{"formula": "InZn3Pd4La2", "sg": "P-4m2", "xc": "HSEsol", "density of states within about 0.4 eV of the Fermi level [states/eV per atom]": 0.505}
{"formula": "NbTaHf", "sg": "P3m1", "case": "Nb-site Zr (Zr_Nb), 1 out of 9", "xc": "r²SCAN", "density of states within about 0.4 eV of the Fermi level [states/eV per atom]": 1.182}
{"formula": "Cu2Ca3", "sg": "P4/mbm", "case": "Ca-site Na (Na_Ca) (6-fold site), 1 out of 18", "xc": "r²SCAN+SOC", "density of states within about 0.4 eV of the Fermi level [states/eV per atom]": 0.627}
{"formula": "Co2FeSi", "sg": "Fm-3m", "xc": "vdW-DF2", "density of states within about 0.4 eV of the Fermi level [states/eV per atom]": 1.200, "spin polarisation near the Fermi level [%]": -66.92, "largest spin moment on one atom [μB]": 2.739, "experimental value": "ordered moment = 2.6 μB (L2_1 full Heusler, for Fe, 300 K, XMCD at L2)"}
{"formula": "InNi4Ca2Sb3", "sg": "C222", "case": "Ca-site Sr (Sr_Ca), 1 out of 6", "xc": "AM05", "density of states within about 0.4 eV of the Fermi level [states/eV per atom]": 0.578}
{"formula": "infinite-layer SrCuO2", "sg": "P4/mmm", "case": "Au substituting for Cu, 1 in 8", "xc": "GGA-PBEsol", "density of states within about 0.4 eV of the Fermi level [states/eV per atom]": 0.191}
{"formula": "B20 TcSi", "case": "Si-site Al (Al_Si), 1 out of 16", "xc": "HSE", "density of states within about 0.4 eV of the Fermi level [states/eV per atom]": 0.489}
{"formula": "Y4Ir7Ge6", "sg": "Im-3m", "case": "Sn substituting for Ge, 8.33% Sn", "xc": "r²SCAN+SOC", "density of states within about 0.4 eV of the Fermi level [states/eV per atom]": 0.362}
{"formula": "Pd2AuZn6", "sg": "P-62m", "case": "neutral Pd vacancy, 27-atom cell", "xc": "GGA-PBEsol", "density of states within about 0.4 eV of the Fermi level [states/eV per atom]": 0.327}
{"formula": "ordered Sr0.5Ca0.5Pd2In", "sg": "P-6m2", "case": "neutral Pd-site vacancy (V_Pd) (11-fold site), 32-atom supercell", "xc": "HSEsol", "density of states within about 0.4 eV of the Fermi level [states/eV per atom]": 0.401}
{"formula": "Zn2Pt3Ti2", "sg": "R-3m", "case": "Zn-site Ga (Ga_Zn), 1 out of 8", "xc": "rev-vdW-DF2", "density of states within about 0.4 eV of the Fermi level [states/eV per atom]": 0.588}
{"formula": "Ta2Nb2Mn", "sg": "I4/mmm", "xc": "HSE", "density of states within about 0.4 eV of the Fermi level [states/eV per atom]": 0.704}
{"formula": "HfZrCGe", "sg": "P-6m2", "xc": "rVV10", "density of states within about 0.4 eV of the Fermi level [states/eV per atom]": 0.368}
{"formula": "Sn4CuAuNi2", "sg": "P-3m1", "case": "Sn-site Zn (Zn_Sn) (next to 3 Cu and 3 Ni), 1 out of 16", "xc": "GGA-PBEsol", "density of states within about 0.4 eV of the Fermi level [states/eV per atom]": 0.455}
{"formula": "Mo3BaSe3", "sg": "P6_3/m", "xc": "r²SCAN+D3(BJ)-ATM", "density of states within about 0.4 eV of the Fermi level [states/eV per atom]": 0.408}
{"formula": "RhNb", "sg": "P4/mmm", "xc": "OFR2", "density of states within about 0.4 eV of the Fermi level [states/eV per atom]": 0.883}
{"formula": "4H-CrBaO3", "case": "neutral Cr-site vacancy (V_Cr), 40-atom supercell", "xc": "r²SCAN", "remark": "not the ground state", "density of states within about 0.4 eV of the Fermi level [states/eV per atom]": 0.346, "spin polarisation near the Fermi level [%]": 99.42, "net spin moment of the cell [μB]": 10, "largest spin moment on one atom [μB]": 1.998}
{"formula": "Ti5In6", "sg": "Immm", "xc": "OFR2", "density of states within about 0.4 eV of the Fermi level [states/eV per atom]": 0.823}
{"formula": "Ni6MoHf", "sg": "P-6m2", "xc": "HSE", "density of states within about 0.4 eV of the Fermi level [states/eV per atom]": 0.365}
{"formula": "PdPtTi", "sg": "Pnma", "xc": "r²SCAN", "density of states within about 0.4 eV of the Fermi level [states/eV per atom]": 0.594}
{"formula": "NiCo4Si5", "sg": "P4/m", "case": "neutral Co-site vacancy (V_Co), 30-atom supercell", "xc": "HSE", "density of states within about 0.4 eV of the Fermi level [states/eV per atom]": 0.223, "spin polarisation near the Fermi level [%]": -1.00, "net spin moment of the cell [μB]": 4.271, "largest spin moment on one atom [μB]": 0.922}
{"formula": "Ga3PSb2", "sg": "P3m1", "case": "neutral Sb-site vacancy (V_Sb) (site 2 of 2), 24-atom supercell", "xc": "DFT-LDA", "density of states within about 0.4 eV of the Fermi level [states/eV per atom]": 0.170}
{"formula": "Sr2Rh4PdSb3", "sg": "P-4m2", "case": "neutral Sb vacancy (4-fold site), 30-atom cell", "xc": "N12", "density of states within about 0.4 eV of the Fermi level [states/eV per atom]": 0.693}
{"formula": "Co4IrZr", "sg": "F-43m", "case": "Co-site Zn (Zn_Co), 1 out of 16", "xc": "GGA-PBEsol", "density of states within about 0.4 eV of the Fermi level [states/eV per atom]": 1.244, "spin polarisation near the Fermi level [%]": -53.42, "net spin moment of the cell [μB]": 21.44, "largest spin moment on one atom [μB]": 1.472}
{"formula": "In3S4", "sg": "I41/amd", "case": "Ga substituting for In (6-fold site), 1 in 12", "xc": "HSE", "density of states within about 0.4 eV of the Fermi level [states/eV per atom]": 0.274}
{"formula": "CSi3", "sg": "Cmme", "xc": "DFT-LDA", "density of states within about 0.4 eV of the Fermi level [states/eV per atom]": 0.145}
{"formula": "Ge2Si3C3", "sg": "Pm", "case": "Ge-site B (B_Ge) (site 2 of 2), 1 out of 8", "xc": "HSE", "density of states within about 0.4 eV of the Fermi level [states/eV per atom]": 0.078}
{"formula": "Pd6ScLa", "sg": "P4/mmm", "case": "neutral La-site vacancy (V_La), 32-atom supercell", "xc": "r²SCAN", "density of states within about 0.4 eV of the Fermi level [states/eV per atom]": 0.597}
{"formula": "kotulskite (PdTe)", "sg": "P6_3/mmc", "xc": "vdW-DF3-opt1", "density of states within about 0.4 eV of the Fermi level [states/eV per atom]": 0.531}
{"formula": "Sr2Pd4Zn5", "sg": "Fmmm", "case": "Cd substituting for Zn (site 3 of 3), 1 in 15", "xc": "BEEF-vdW", "density of states within about 0.4 eV of the Fermi level [states/eV per atom]": 0.360}
{"formula": "TiPt7", "sg": "C2/m", "case": "Nb substituting for Ti, 1 in 4", "xc": "r²SCAN", "density of states within about 0.4 eV of the Fermi level [states/eV per atom]": 0.791}
{"formula": "Al3Ag3MoTi", "sg": "Pmmm", "xc": "rMS-RPBEl", "density of states within about 0.4 eV of the Fermi level [states/eV per atom]": 0.673}